According to hybrid DFT (HSE06), NaRuPb2O6 (space group R3) (remark: doubtful: it relaxed to a cell whose proportions differ from the given one's by over 8%) has a theoretical band-gap energy of 0.74 eV.
According to PET-MAD-S 1.6 (machine-learned potential), ZnTiF6 (space group Fm-3m) (-1.5% biaxial strain in the (001) plane) has a cell volume per atom of 14.2 A^3/atom.
According to DFT (r2SCAN), Nb2O5 (space group C2/m) has a low-frequency dielectric constant of 39.4. When Nb2O5 (amorphous) is measured, the static permittivity is 40.
At the DFT (PBEsol) level, WC-type CMo shows an elastic stiffness constant C33 of 901.9 GPa, an elastic stiffness constant C44 of 273.5 GPa, a Γ-point frequency of the computational cell's topmost phonon branch of 635.3 cm-1, a Hill-averaged Poisson ratio of 0.218, a longitudinal acoustic velocity (polycrystalline average) of 9.029 km s⁻¹ and an aggregate shear-wave velocity V_S of 5.422 km s⁻¹. In the lab, CMo (hexagonal) shows a Poisson's ratio of 0.204.
According to DFT (r2SCAN), Hg4SSe3 (space group Amm2, No. 38) (at p = 1 GPa) (remark: without LO-TO splitting) has a top zone-centre optical mode of 244 cm-1.
According to rVV10, Br3ClV (space group Pmn21, No. 31) (at p = 2 GPa) has an average DOS within approximately ±0.2 eV of the Fermi level of 0.869 states/eV per atom, a spin polarization ratio near the Fermi energy of 100 % and a maximum site-projected spin moment of 0.933 μB.
According to HSE03+SOC, SrPdSb (space group P63/mmc) has an average DOS within approximately ±0.2 eV of the Fermi level of 0.702 states/eV per atom.
At the hybrid DFT (HSE06) level, Ge2LaNi8Y (space group Immm, No. 71) shows an E_f of -0.47 eV atom⁻¹.
According to PET-OMat-S (machine-learned potential), Cs2LiInCl6 (space group P-3m1) (remark: without LO-TO splitting) has a top zone-centre optical mode of 309 cm-1. Experiment gives Cs2LiInCl6 (R-3m) a highest zone-centre phonon of 321 cm⁻¹ (powder, Raman).
At the DFT (PBEsol) level, FeAgO4 (space group I-4) shows an aggregate shear-wave velocity V_S of 1.749 km s⁻¹ and a Debye temperature from elastic constants of 237.1 K.
According to DFT (PBEsol), Sm2ZnAl (space group P4/mmm) has a lowest zone-center optical phonon frequency (negative if imaginary) of 83.29 cm-1.
According to SCAN+rVV10, Hg2SSe (space group P-4m2, No. 115) has an E_f of -0.18 eV atom⁻¹.